DFT results

With MS-PBEl, we obtain for tetragonal Zr3HfCN3 (P4/mmm) a density of states within about 0.2 eV of the Fermi level of 0.277 states/eV per atom. With N12, we obtain for hexagonal LiBa2AgAs2 (P-6m2) a lowest optical phonon at the zone centre (negative if imaginary) of 61.29 cm⁻¹. Calculations on Zn5HgSe3Te3 (P3m1) (at 1.5 GPa) with HSE12 yield an onset of strong absorption (10 per μm) of 3.501 eV, a reflectance at 589 nm of 22.77 %, a refractive index at 589 nm of 2.813, an extinction coefficient at 589 nm of 0.175, a refractive index at 193 nm of 2.486 and an extinction coefficient at 193 nm of 2.078. With DFT (PBEsol), we obtain for RbNiO6I (P312) (at 1.5 GPa) a volume of 14.8 Å³ per atom. With DFT (PBEsol), we obtain for Hf4GaC2Te (P-6m2) a density of 11.73 g/cm³, a mean distance to the nearest neighbour of 2.442 Å, a lattice constant a of 3.364 Å, a lattice constant c of 13.51 Å and a mean distance from the Ga site to its 12 nearest neighbours of 3.148 Å. With DFT (PBEsol), we obtain for monoclinic ordered CsPbI0.75Cl2.25 (Pm) a volume of 35.8 Å³ per atom. With DFT (PBEsol), we obtain for tetragonal Ta2VO6 (P42/mnm) (-1% biaxial strain in the (100) plane) (remark: not the ground state) a magnetic moment of 0.31 μB per atom. With DFT (PBEsol), we obtain for orthorhombic TiIrSi (Pnma) (at 15 GPa) a reflectance at 589 nm of 51.53 %, a refractive index at 589 nm of 3.654, an extinction coefficient at 589 nm of 2.914, a refractive index at 193 nm of 1.972 and an extinction coefficient at 193 nm of 2.185. Calculations on triclinic C7H5Br2NO2 (P-1) (+1.5% uniaxial strain along [001]) with HSE06+D3(BJ) yield a volume of 12.3 Å³ per atom. Experiment gives unstrained C7H5Br2NO2 (P-1) a volume of 12.35 Å³/atom (293 K, diffraction). With rMS-RPBEl, we obtain for monoclinic C7H7NO2Se4 (P21/c) (remark: doubtful: it includes the strain energy of another functional's geometry) a formation energy of 0.00 eV per atom. Calculations on trigonal ordered Hg0.25Mg0.75S0.875Se0.125 (P3m1) with MACE-MPA-0 (machine-learned potential) yield an elastic constant C44 of 15.56 GPa, a Poisson's ratio (Hill average) of 0.355, a longitudinal speed of sound in a polycrystal of 4.524 km/s, a transverse speed of sound in a polycrystal of 2.143 km/s and an elastic Debye temperature of 246.7 K. Calculations on orthorhombic TaRh2 (Immm) with PET-OMat-S (machine-learned potential) yield a volume of 15.4 Å³ per atom. Calculations on monoclinic Fe2Pd8Co (C2/m) with DFT (PBEsol) yield a volume of 13.8 Å³ per atom. With BEEF-vdW, we obtain for tetragonal Ag4In3 (I4mm) a volume of 22.1 Å³ per atom. Calculations on cubic Li2CdIn (F-43m) with r2SCAN meta-GGA yield a density of states within about 0.2 eV of the Fermi level of 0.247 states/eV per atom and a mean Fermi velocity of 11.35 10⁵ m/s. Calculations on orthorhombic Pd5Ni4 (Immm) (-2% uniaxial strain along [100]) with r2SCAN meta-GGA yield a density of states within about 0.2 eV of the Fermi level of 0.937 states/eV per atom, a spin polarisation near the Fermi level of -69.69 %, a largest spin moment on one atom of 0.997 μB, an energy relative to the unstrained cell of 2.904 meV/atom and a uniaxial stress, positive in tension of -3.529 GPa. With r2SCAN meta-GGA, we obtain for monoclinic Ti3Ta7 (C2/m) a mean distance from the Ti site to its 8 nearest neighbours of 2.856 Å. Calculations on hexagonal silicon pyrophosphate (P63/m) (+1% biaxial strain in the (0001) plane) with DFT (PBEsol) yield a strain normal to the (0001) plane of -0.276 %. With r2SCAN meta-GGA, we obtain for monoclinic MnIn2S2Se2 (C2) (spins up-up-down) a largest spin moment on one atom of 4.269 μB and an energy relative to the parallel start of -4.265 meV per Mn atom. Calculations on tetragonal In5AlP2As4 (P4mm) (-2% uniaxial strain along [110]) with DFT (PBEsol) yield a mean transverse strain of 0.456 %. With r2SCAN meta-GGA, we obtain for trigonal NiRuF6 (P312) (-3% uniaxial strain along [1-100]) (remark: doubtful) an energy relative to the unstrained cell of 3.146 meV/atom. Calculations on trigonal NbW3S5Te3 (P3m1) with DFT-LDA (remark: doubtful: it includes the strain energy of another functional's geometry) yield a formation energy of -0.74 eV per atom. Calculations on Sr4Ni3AuIn4 (Pm) with optPBE-vdW (remark: doubtful: it includes the strain energy of another functional's geometry) yield a formation energy of -0.40 eV per atom. Calculations on Zr3InN (Pm-3m) with BEEF-vdW yield a volume of 18.6 Å³ per atom. Calculations on monoclinic ordered Sn0.25Ge0.25Si0.5O2 (Pm) with DFT (PBEsol) yield a formation energy of -2.20 eV per atom. Calculations on trigonal Cd3Hg3S2Se4 (P3m1) with HSE06 hybrid DFT yield a calculated band gap of 0.63 eV. With DFT-LDA, we obtain for monoclinic RhMnSe4 (C2/m) a calculated band gap of 0.00 eV. With HSE12, we obtain for CoPd4In3 (P2/m) (-0.8% biaxial strain in the (001) plane) a calculated band gap of 0.00 eV. Calculations on monoclinic ZrPt2S6 (C2/m) with PET-OMAD-S+D3(BJ) (machine-learned potential) (remark: doubtful: it relaxed to a cell whose proportions differ from the given one's by over 8%) yield a formation energy of -0.87 eV per atom. Calculations on rhombohedral CuInSn6 (R-3) (-2.4% uniaxial strain along [1-100]) with HSE06 hybrid DFT yield a uniaxial stress, positive in tension of 0.979 GPa. With rVV10, we obtain for C4H4Br2HgN2 (C2/c) an elastic Debye temperature of 144.9 K. With SevenNet-0 (machine-learned potential), we obtain for KTlCl2 (R-3m) an elastic constant C44 of 9.54 GPa, a Poisson's ratio (Hill average) of 0.324, a longitudinal speed of sound in a polycrystal of 2.615 km/s, a transverse speed of sound in a polycrystal of 1.335 km/s and an elastic Debye temperature of 138.0 K.